First-principles data

Crystal	Space group	System	Method	Remark	Result	measured
rhombohedral Ba2LaSbO6	R-3, no. 148	-	HSE06@PBE	-	computed band gap 5.93 eV	-
tetragonal ordered Cd0.5Hg0.5S	P-4m2, no. 115	-	HSEsol	-	computed band gap 1.15 eV	-
TiZr2Ta5Si4	Cmm2	-2% uniaxial strain along [010]	r2SCAN	-	volume per atom 16.5 A^3/atom	-
monoclinic zirconium vanadium chromium nitride (Zr4VCr2N7)	C2/m, no. 12	-	r2SCAN	doubtful: it includes the strain energy of another functional's geometry	ΔEf -1.46 eV/atom	-
LiAs	P4/mmm	-	r2SCAN	-	volume per atom 16.2 A^3/atom	LiAs (P21/c): volume 18.01 Å³/atom (diffraction)
tetragonal strontium niobium ruthenium oxide (Sr2NbRuO6)	I4/m, no. 87	-	PBEsol	-	volume per atom 12.3 A^3/atom	-
demicheleite-(Cl) (BiSCl)	Pnma, no. 62	-	PBE0@PBE	-	computed Eg^dir 3.200 eV	band gap 1.9 eV (powder)
trigonal scandium gallium aluminum nitride (ScGaAlN3)	P3m1, no. 156	cell parameters taken from ScInAlN3	PBE	-	lowest optical phonon frequency at Γ (imaginary shown as negative) -73.97 cm-1; average high-frequency dielectric constant 8.806; polarization-averaged long-wavelength refractive index 2.968	-
hexagonal magnesium nitride (Mg3N)	P6322, no. 182	-	PBE	-	crystal density 2.201 g/cm3; mean nearest-neighbour distance 2.184 Å; a 5.426 Å; cell parameter along the c axis 5.145 Å; average of the 2 shortest interatomic distances from the Mg site 2.184 Å	-
trigonal TaNbAsP	P3m1, no. 156	+1.2% shear deformation between [11-20] and [0001]	PBE	doubtful	average Fermi velocity 2.916 10⁵ m/s	-
AuO4I	I-42m	-	PBE+D3(BJ)	-	crystal density 6.690 g/cm3	-
rhombohedral GaBP2	R3m, no. 160	ε_[0001] = +1%, uniaxial	HSE06@PBE	-	computed band gap 1.02 eV	-